Simulation summary

| Formula | Space group | Method | Volume per atom [Å³/atom] | expt. |
|---|---|---|---|---|
| silicon sesquioxide | R-3c | r²SCAN | 15.3 | - |
| P4Si5Zn | I4/m | PBEsol | 15.2 | - |
| lithium tetraiodoaluminate | I-4 | r²SCAN+rVV10 | 38.3 | - |
| CaPdTe | F-43m | r²SCAN+rVV10 | 24.1 | - |
| CsScSn2O6 | C2/m | r²SCAN+rVV10 | 15.4 | - |
| Ca2PbBr6 | P-31m | r²SCAN+rVV10 | 33.4 | - |
| tantalum oxytrifluoride | Cmcm | r²SCAN+rVV10 | 12.8 | - |
| AlCsO4Si | F-43m | HSE06 | 16.8 | AlCsO4Si (Pna21): volume 16.22 Å³/atom (diffraction) |
| SnGeP2Se6 | P1 | r²SCAN+rVV10 | 25.9 | - |
| GeNiPd | P-62m | r²SCAN | 13.4 | - |
| PbZr | Fm-3m | r²SCAN+rVV10 | 25.8 | - |
| As2Cs2Ga2O7 | P-3m1 | r²SCAN+rVV10 | 19.3 | - |
| Cl2Lu2N | P-3m1 | r²SCAN+rVV10 | 18.8 | - |
| AgGeSbTe3 | P3m1 | r²SCAN+rVV10 | 27.4 | - |
| K2O9Ta2W | P3m1 | r²SCAN | 13.1 | - |
| thiospinel CuIr2S4 | Fd-3m | r²SCAN | 17.1 | volume 17.05 Å³/atom (295 K, diffraction) |
| AlBeCo | P4/nmm | r²SCAN | 10.6 | - |
| NiAs2O6 | P-31m | r²SCAN | 9.7 | - |
| LaAu2Si2 | I4/mmm | r²SCAN+rVV10 | 19.4 | volume 19.15 Å³/atom (diffraction) |
| BNbNi | Cmcm | r²SCAN | 11.1 | volume 11.41 Å³/atom (diffraction) |
| AlF12LiMg2Na4 | R3 | r²SCAN | 10.9 | - |
| lithium chloride | F-43m | r²SCAN+rVV10 | 20.1 | LiCl (Fm-3m): volume 17.00 Å³/atom (diffraction) |
| cadmium iodate | P3 | r²SCAN | 16.0 | Cd(IO3)2 (P212121): volume 15.86 Å³/atom (diffraction) |
| HfN2Y | R-3m | r²SCAN | 12.9 | - |
| Li2GeN2 | I-42d | r²SCAN+rVV10 | 9.9 | - |
| HgHCO3 | P-1 | HSE06+D3 | 13.9 | - |
| Bi2InNaO6 | R3 | r²SCAN | 13.8 | - |
| Zn3TeO6 | R3 | r²SCAN+rVV10 | 10.6 | Zn3TeO6 (C2/c): volume 11.32 Å³/atom (293 K, diffraction) |
| Ga2O11Si4 | P1 | r²SCAN | 13.7 | - |
| AlCuGa | P4/nmm | r²SCAN | 15.1 | - |
| HfOs2Sc | Fm-3m | PBEsol | 16.4 | - |
| RaGe2Br6 | P4/mmm | r²SCAN+rVV10 | 35.9 | - |